Q: What does PBE give for monoclinic Ta₂Mo₂CN₃ in C2/m, No. 12?
A: The theoretical band-gap energy is 0.00 eV.

Task: estimate the mBJ result for monoclinic Ga₃AlAs₃Sb in Pm, No. 6.
Answer: directionally averaged hole effective mass (harmonic mean) 0.186 m_0

Task: estimate the r²SCAN result for orthorhombic MnFe₂Pt₃Ni₆ in Pmm2, No. 25.
Answer: E_form -0.29 eV atom⁻¹

Task: estimate the PBEsol result for alpha-quartz GeO₂.
Answer: ρ 4.256 g/cm3, cell length a 4.986 Å and lattice constant c 5.688 Å
As measured, GeO2 (P3121) has a density of 4.28 g/cm³ (hexagonal quartz-like) and a = 4.972, c = 5.684 Å (trigonal, C8 type).

Task: estimate the PBE result for rhombohedral GaAlO₃ in R3̄, No. 148 (+2.4% (101̄0) biaxial strain, out-of-plane dimension fixed) (remark: doubtful).
Answer: strain energy per atom 15.80 meV per atom

Q: What does r²SCAN+rVV10 give for trigonal ReWS₃Te in P3m1, No. 156?
A: The electronic DOS in a window of about ±0.2 eV centered on the Fermi energy is 0.388 states/eV per atom.

Task: estimate the PBE+D3(BJ) result for hexagonal SbTaBi₂I₂ in P6̄m2, No. 187.
Answer: atomic volume 28.5 Å³ per atom

Q: What does PET-OMat-S (machine-learned potential) give for monoclinic GeSiO₄ in P2₁, No. 4 (-1% biaxial strain parallel to (001))?
A: The wavenumber of the lowest-lying optical phonon at the Brillouin zone centre (negative if imaginary) is 72.20 cm^-1.

Q: What does GLLB-SC give for monoclinic W₂Mo₂SeTe₇ in Pm, No. 6?
A: The theoretical band-gap energy is 1.17 eV.

Task: estimate the LDA result for hexagonal Rb₅SeCl₃ in P6̄2m, No. 189 (cell parameters taken from K₅SeCl₃).
Answer: theoretical minimum direct band gap 0.531 eV

Q: What does r²SCAN give for Ti2CoCu in P4mm?
A: The electronic DOS in a window of about ±0.2 eV centered on the Fermi energy is 0.830 states/eV per atom, the average v_F is 2.462 10⁵ m/s, the spin polarization near the Fermi level is -33.92 % and the largest local magnetic moment (spin contribution) is 1.304 μB.

Task: estimate the PBE result for rhombohedral NiAgCu₄Al₂ in R3m, No. 160 (-1.6% uniaxial deformation along [112̄0]).
Answer: atomic volume 13.1 Å³ per atom

Q: What does PBE give for cubic Hg₃Bi in Fm3̄m, No. 225?
A: The theoretical band-gap energy is 0.00 eV.

Task: estimate the r²SCAN result for Si5C3Ge2 in R3m.
Answer: electronic DOS in a window of about ±0.2 eV centered on the Fermi energy 0.136 states/eV per atom

Task: estimate the PBEsol result for Zr2NbN3 in P-3m1 (-1% biaxial strain in the (0001) plane).
Answer: electronic DOS in a window of about ±0.2 eV centered on the Fermi energy 0.375 states/eV per atom, strain energy per atom 3.450 meV per atom and mean in-plane stress (negative in compression) -4.509 GPa

Q: What does LDA give for hexagonal TiMoN₂ in P6̄, No. 174 (remark: doubtful: it includes the strain energy of another functional's geometry)?
A: The E_form is -1.33 eV atom⁻¹.

Q: What does PBE give for monoclinic PtPdF₈ in C2, No. 5 (+1% uniaxial deformation along [100])?
A: The theoretical minimum direct band gap is 0.723 eV.

Q: What does MACE-MPA-0 (machine-learned potential) give for LaLuGa2O6 in P4/mmm (remark: without LO-TO splitting)?
A: The highest Γ-point phonon frequency is 763 cm^-1.

Q: What does PET-MAD-S 1.6 (machine-learned potential) give for monoclinic ZrTi₃Ge₄Si₄ in C2, No. 5?
A: The compression modulus is 115 GPa.

Q: What does PET-OMAD-S+D3(BJ) (machine-learned potential) give for trigonal InGaAlN₃ in P3m1, No. 156?
A: The elastic constant C44 is 65.78 GPa, the VRH Poisson's ratio is 0.297, the empirically estimated Vickers hardness is 12.09 GPa, the v_L (polycrystal) is 6.934 km s⁻¹, the polycrystalline transverse sound velocity is 3.727 km s⁻¹ and the Debye temperature (elastic) is 538.5 K.

Task: estimate the PET-OMat-S (machine-learned potential) result for tetragonal GeSc₂Te₄ in I4̄m2, No. 119.
Answer: atomic volume 29.5 Å³ per atom

Q: What does LDA give for hexagonal MgAuP in P6̄2m, No. 189?
A: The atomic volume is 16.8 Å³ per atom.

Task: estimate the MACE-MPA-0 (machine-learned potential) result for KLaHf2O6 in P4/mmm (remark: without LO-TO splitting).
Answer: highest Γ-point phonon frequency 769 cm^-1

Q: What does PBEsol give for α-MoSi₂ in I4/mmm, No. 139 (remark: without LO-TO splitting)?
A: The highest Γ-point phonon frequency is 438 cm^-1.
In experiments on it, the highest zone-centre phonon is 440 cm⁻¹ (Raman scattering).

Q: What does RPBE give for tetragonal LaPd₂Si₂ in I4/mmm, No. 139?
A: The electronic DOS in a window of about ±0.2 eV centered on the Fermi energy is 0.521 states/eV per atom.

Q: What does r²SCAN give for MgZn2Te3 in Imm2 (+2% biaxial strain in the (001) plane)?
A: The atomic volume is 30.8 Å³ per atom.

Q: What does WC give for LiPd in R-3m?
A: The atomic volume is 13.6 Å³ per atom.
When LiPd (P-6m2) is measured, the volume is 13.70 Å³/atom (diffraction).

Task: estimate the PBEsol result for Sn4Ge9Pb3 in P3m1.
Answer: electronic DOS in a window of about ±0.4 eV centered on the Fermi energy 0.236 states/eV per atom

Task: estimate the GFN1-xTB (tight binding) result for cubic CdZnGa₄O₈ in F4̄3m, No. 216.
Answer: wavenumber of the lowest-lying optical phonon at the Brillouin zone centre (negative if imaginary) 72.51 cm^-1

Task: estimate the PBE result for trigonal MgZn₃O₄ in P3m1, No. 156.
Answer: cell length a 3.293 Å, lattice constant c 10.52 Å, ρ 4.782 g/cm3, nearest-neighbor distance averaged over all atoms 1.999 Å, d_min(Mg–first shell) 1.985 Å and maximum distance from Mg to its first-shell neighbors 2.000 Å

Q: What does r²SCAN give for CaF2 in Fm-3m (+1% biaxial strain in the (111) plane)?
A: The atomic volume is 13.5 Å³ per atom.
As measured, unstrained CaF2 (Fm-3m) has a volume of 13.59 Å³/atom (298 K, diffraction).

Q: What does PBE give for cubic Cu₂S in F4̄3m, No. 216?
A: The theoretical band-gap energy is 0.00 eV.
When Cu2S (phase not stated) is measured, the band gap is 1.2 eV.